Computed values

Q: What does PBE give for rock salt zinc sulfide?
A: The longitudinal speed of sound in a polycrystal is 5.500 km/s, the transverse speed of sound in a polycrystal is 3.035 km/s and the elastic Debye temperature is 393.5 K.
In experiments on ZnS (F-43m), the longitudinal speed of sound is 5.398 km/s (295 K, Voigt-Reuss-Hill average of measured elastic constants) and the transverse speed of sound is 2.776 km/s (295 K, Voigt-Reuss-Hill average of measured elastic constants). In experiments on ZnS (zincblende, F-43m), the Debye temperature is 315 K.

Q: What does GW (G0W0@PBE) give for zinc blende gallium phosphide (pressure: 3 GPa)?
A: The calculated smallest direct gap is 2.967 eV.
Experiment gives GaP (sphalerite, F-43m) at ambient pressure a smallest direct gap of 2.9 eV.